Calculated properties

formula, symmetry, theory, volume [Å³/atom], observed
Au5CuSn6, #162, DFT (r2SCAN), 22.2, -
Ag3Ga2AlSeS5, P1, PET-OMat-S+D3(BJ) (machine-learned potential), 21.6, -
Sc5RuAl4, #123, DFT-PBEsol, 18.1, -
LiAgBi2ZrO4Se2, #119, DFT (r2SCAN), 16.1, -
Ca3MgO8, #148, DFT (r2SCAN), 12.2, -
ordered CuTe0.5Se1.5, #9, PET-OMat-S (machine-learned potential), 23.7, -
ordered Sn0.25Ge0.5Si0.25Se2, #3, hybrid DFT (HSE06), 29.3, -
CeSbTe, #129, DFT-PBEsol, 28.1, CeSbTe (Pnma): volume 30.15 Å³/atom (diffraction)